r²SCAN+D3(BJ) predicts that WMoS3Se [P3m1] has a lattice constant a of 3.198 Å and a lattice constant c of 12.55 Å.
GGA-PBEsol predicts that a sheet of ScSbTe3 has a lattice constant a of 4.139 Å, a lattice constant b of 7.253 Å and a height between the outermost atoms of 7.193 Å.
PBE+D3(BJ) gives orthorhombic AgF2 a lattice constant a of 5.260 Å, a lattice constant b of 5.678 Å, a lattice constant c of 5.798 Å, a density of 5.596 g/cm³, a mean distance to the nearest neighbour of 2.112 Å and a mean spacing of the layers of 2.899 Å. Experiment gives it a = 5.101, b = 5.568, c = 5.831 Å (diffraction, on the paper's own axes) and a density of 5.942 g/cm³ (orthorhombic).
GGA-PBEsol predicts that a bismuth atom occupying a tungsten lattice site in TiWN2 [P-6m2] (on 1 of 9 sublattice sites) has a lattice constant a of 2.883 Å, a lattice constant c of 5.574 Å, a mean distance from the doped site to its 6 nearest neighbours of 2.365 Å and a change in volume per atom of 2.996 %.
GGA-PBEsol predicts that a (10-10) film of Sc2GaN3 (about 8 Å thick ({211} on the underlying cubic axes)) has a lattice constant a of 3.128 Å, a lattice constant b of 7.503 Å, a mean distance to the nearest neighbour of 2.018 Å and a height between the outermost atoms of 7.044 Å.
PBE+D3(BJ) predicts that a chromium atom occupying a niobium lattice site in NbWS3Se [P3m1] (on 1 of 4 sublattice sites) has a lattice constant a of 3.225 Å, a lattice constant c of 12.21 Å, a mean distance from the doped site to its 6 nearest neighbours of 2.411 Å and a change in volume per atom of -1.679 %.
r²SCAN predicts that c-Si has a lattice constant a of 5.440 Å, a density of 2.318 g/cm³, a mean distance to the nearest neighbour of 2.356 Å and a shortest distance between two atoms other than H of 2.356 Å. In the lab, Si (Fd-3m) shows a = 5.43 Å (298 K) and a density of 2.33 g/cm³ (diamond type).
GGA-PBEsol gives a cadmium atom occupying an indium lattice site (site 1 of 2) in In2Ga2AlAs5 [Cm] (on 1 of 6 sublattice sites) a lattice constant a of 7.121 Å, a lattice constant b of 4.120 Å, a lattice constant c of 17.09 Å, a mean distance from the doped site to its 4 nearest neighbours of 2.567 Å and a change in volume per atom of -0.672 %.
GGA-PBEsol predicts that a silicon atom occupying an aluminum lattice site in Ti4Al2CN [P-3m1] (on 1 of 8 sublattice sites) has a lattice constant a of 2.998 Å, a lattice constant c of 13.47 Å, a mean distance from the doped site to its 12 nearest neighbours of 2.888 Å and a change in volume per atom of -1.053 %.
GGA-PBEsol gives IrCu5Al4 [C2/m] a lattice constant a of 11.95 Å, a lattice constant b of 3.985 Å, a lattice constant c of 6.890 Å, a density of 7.539 g/cm³, a mean distance to the nearest neighbour of 2.424 Å and a β of the conventional cell of 123.9 °.
GGA-PBEsol gives InPtZn [Imma] a lattice constant a of 5.083 Å, a lattice constant b of 5.465 Å, a lattice constant c of 7.248 Å, a density of 12.38 g/cm³, a mean distance to the nearest neighbour of 2.720 Å and a mean distance from In to its 16 nearest neighbours of 3.098 Å.
GGA-PBE predicts that theta-Al2O3 has a lattice constant a of 11.94 Å, a lattice constant b of 2.941 Å and a lattice constant c of 5.672 Å. When Al2O3 (C2/m) is measured, a = 11.86, c = 5.63 Å (powder, X-ray diffraction, on the paper's own axes).